DFT results

Formula; Symmetry; System; Theory; Result; expt.
hexagonal close-packed La; -; -; WC; "electronic density of states near the Fermi level (within about 0.2 eV) 1.859 states/eV per atom; avg. Fermi velocity v_F 3.351 10⁵ m/s"; -
Ta2WReS8; Pmm2, orthorhombic; -1% biaxial strain in the (010) plane; PBE+D3(BJ); "distance from tantalum to the furthest atom in its first coordination sphere 2.446 Å; strain along the (010) plane normal 0.274 %"; -
LiH; P6_3/mmc, hexagonal; -; PET-OMAD-S (machine-learned potential); atomic volume 9.0 Å³ per atom; LiH (Fm-3m): volume 8.45 Å³/atom (diffraction)
Ba2SnTiO6; P4/mmm; at 8 GPa; r²SCAN+rVV10; computed energy gap 2.27 eV; -